Computed values

Crystal; Symmetry; Case; Functional; Theoretical band gap [eV]; observed
RuPSe; P2_1/c; (001) in-plane biaxial strain of +2.25%; BLYP; 0.16; -
Nb5Mo3C4; Cm; -; SG4; 0.00; -
Li2CdSiSeSTe2; Cm; -; HSE06; 1.73; -
LiTaPtHg; F-43m; in the LiTaPtZn lattice; PBEsol; 1.26; -
yttrium niobate; P2/c; +2.4% axial strain along [100] at fixed cross-section; HSE06; 5.03; unstrained YNbO4 (monoclinic fergusonite, C2/c): band gap = 4.56 eV (powder, 300 K, diffuse reflectance)
Mg2Sn2Se3Te; Cm; -; CAM-B3LYP; 2.79; -
magnesium cyanamide; R-3m; under uniaxial strain of +1% in the [0001] direction; DD-r2SCANH; 6.46; -
Ta2Nb3CN4; P-6m2; -; BEEF-vdW; 0.00; -
CaMg2CdO4; Cmmm; +3% biaxial strain in the (001) plane, other dimensions held; vdW-DF2; 1.73; -
CoB; I41/amd; -; r2SCAN; 0.00; CoB (Pnma): band gap = 0 eV (a metal, no gap)
CdHg2ZnTeS3; Amm2; -; r2SCAN; 0.39; -
AgHSe; Aem2; -; r2SCAN+rVV10; 1.25; -
AgCuAl2Se4; I-4; -; LC-ωPBE; 7.10; -
CsScCdBr6; P312; on the lattice of CsScCdCl6; HSE06; 4.39; -
Ge3SiO8; Pmmm; -; PBEsol; 2.22; -
AgSn2; Fm-3m; -; LDA; 0.00; -
HgZnSSe; P3m1; (0001) in-plane biaxial strain of +2%; ωB97X; 5.01; -
Ag3AuAl4; I4mm; -; r2SCAN; 0.00; -
SrBi2S6; P-31m; -; HISS; 0.90; -
ZrIr2Li; P4/mmm; -; r2SCAN; 0.00; -
Cl; P21/c; at 1.5 GPa; HSE12s; 3.82; -
cadmium metastannate; P2_1/m; under uniaxial strain of -0.75% in the [010] direction; r2SCAN+D3(BJ); 1.43; unstrained CdSnO3 (Pnma): band gap = 3.0 eV (powder)
InAl3P3Sb; P3m1; -; HSE06; 1.06; -
VZrS3Se; Cm; -; LDA; 0.00; -